PBEsol run on Ca2SnSb (Amm2), (010) biaxial strain, ε = +0.8% finished: lattice constant a = 4.256 Å, lattice constant b = 4.678 Å, lattice constant c = 11.74 Å, density = 4.555 g/cm³, mean distance to the nearest neighbour = 3.114 Å, shortest distance from Ca to its first shell of neighbours = 3.200 Å
PBEsol run on InGaSb2 (P3m1) (remark: without LO-TO splitting) finished: highest zone-center phonon frequency = 204 cm-1
PBE run on GaTe, sheet finished: ionization energy = 5.29 eV
PBE+D3(BJ) run on BiSb7 (R3m) finished: calculated band gap = 0.00 eV
r²SCAN run on AlBP2 (P-3m1) (remark: doubtful: the cell's symmetry or starting geometry may have kept it from a lower structure) finished: density of states within about 0.2 eV of the Fermi level = 0.300 states/eV per atom
r²SCAN run on CdSnSb2 (I-42d), (001) biaxial strain, ε = -1.5% finished: volume = 34.6 Å³/atom
WC run on CaMgF4 (P4/mmm) finished: calculated smallest direct gap = 6.183 eV
PBEsol run on NiFe (P4/mmm) finished: density of states within about 0.2 eV of the Fermi level = 1.129 states/eV per atom, spin polarisation near the Fermi level = -45.24 %, largest spin moment on one atom = 2.334 μB; vs experiment: Fe0.5Ni0.5 (alloy, Fm-3m): ordered moment 2.54 μB (single crystal, for Fe, 300 K, disordered, neutron scattering)
PBEsol run on K2TaSbO6 (P4/mmm), +1% axial strain in the [110] direction finished: energy relative to the unstrained cell = 1.009 meV/atom, uniaxial stress, positive in tension = 2.764 GPa
PW91 run on CrB-type tungsten monoboride finished: calculated band gap = 0.00 eV; vs experiment: band gap 0 eV (a metal, no gap)
PBE run on TaNbN2 (Pm), (001) biaxial strain, ε = +2% finished: volume = 11.3 Å³/atom
PBE run on InGaN2 (Pmc21), -1% uniaxial strain along [001] (remark: doubtful) finished: uniaxial stress, positive in tension = -2.216 GPa
PBEsol run on trisilver arsenide (P6_3cm), (0001) biaxial strain, ε = +1.5% finished: strain normal to the (0001) plane = -1.568 %
HSE06@PBE run on CsRbPb2Cl6 (P4/mmm) finished: calculated band gap = 2.53 eV
PBEsol run on Re2WMoO12 (P4mm), (001) biaxial strain, ε = -0.8% finished: strain normal to the (001) plane = 0.532 %
RPBE run on SiGe (P3m1) finished: elastic constant C33 = 164.5 GPa, elastic constant C44 = 47.42 GPa
PBE run on MnPdAgIn (F-43m) finished: volume = 17.2 Å³/atom
PET-OMat-S (machine-learned potential) run on Hf3ZrN4 (C2/m), +3% axial strain in the [010] direction finished: energy relative to the unstrained cell = 9.940 meV/atom, uniaxial stress, positive in tension = 8.986 GPa
PBEsol run on ZrGe2N4 (R3m), +1.5% axial strain in the [0001] direction finished: calculated band gap = 0.83 eV
PBE run on cubic antiperovskite Ca3SbN finished: calculated band gap = 0.43 eV
PBEsol run on CaLaPd4Ge4 (C2/m), +3% axial strain in the [010] direction finished: calculated band gap = 0.00 eV
PET-OMat-S+D3(BJ) (machine-learned potential) run on Lu2ZnS4 (Fd-3m) finished: longitudinal speed of sound in a polycrystal = 4.445 km/s, transverse speed of sound in a polycrystal = 2.291 km/s, elastic Debye temperature = 272.6 K
MACE-MPA-0 (machine-learned potential) run on lithium nitridoferrate(III) (Ibam) finished: volume = 9.3 Å³/atom
PET-OMat-S (machine-learned potential) run on BaN2 (C2/c), -3.6% uniaxial strain along [100] finished: energy relative to the unstrained cell = 2.532 meV/atom, uniaxial stress, positive in tension = -1.200 GPa
PBE+D3(BJ) run on Ga2BSb3 (P3m1) finished: volume = 25.4 Å³/atom
rigid-ion Morse (force field) run on Mg3Zn5O8 (Pm), Pm order with 54% unlike pairs finished: volume = 11.8 Å³/atom
PBE run on cadmium dichloride, isolated sheet finished: mean electron effective mass = 0.48 m_e
r2SCAN+rVV10 run on CoCl2 (P-3m1) finished: calculated band gap = 1.50 eV; vs experiment: CoCl2 (R-3m): optical gap 3.35 eV (single crystal, charge-transfer absorption edge)
PBE run on IrAgCuAl9 (P4mm), +2.25% biaxial strain in the (001) plane finished: volume = 16.0 Å³/atom
PET-OMat-S (machine-learned potential) run on SrCd2Ag (P4/mmm) finished: elastic constant C44 = 20.61 GPa, Poisson's ratio (Hill average) = 0.255
rigid-ion Morse (force field) run on SrSnO3 (Imma) finished: energy relative to the Pm-3m structure = -3.84 meV/atom
PET-OMat-S (machine-learned potential) run on TiNi3GeSi3 (Pm), (001) biaxial strain, ε = +4.5% (remark: doubtful: it relaxed to a cell whose proportions differ from the given one's by over 8%) finished: energy relative to the unstrained cell = 13.92 meV/atom, mean in-plane stress, positive in tension = 2.564 GPa